Q: What does PBEsol give for MoN (P63/mmc)?
A: The mean atomic volume is 12 Å3/atom.
In the lab, MoN (P63mc) shows a volume of 10.01 Å³/atom (diffraction).

Task: estimate the r²SCAN+rVV10 result for SrZnSb₂ (Pnma).
Answer: calculated VBM–CBM gap 0.0 eV

Task: estimate the r2SCAN result for UOs₃B₂ (P6/mmm).
Answer: highest magnetic moment on any atom 1.49 μB, net magnetization 0.00 T, absolute spin polarisation at the Fermi level 0.0 % and FM stabilisation energy against the most favourable competing order -16 meV per magnetic atom

Task: estimate the DD-r²SCANH with spin-orbit coupling result for AgInI₄ (I4̄).
Answer: calculated VBM–CBM gap 3.6 eV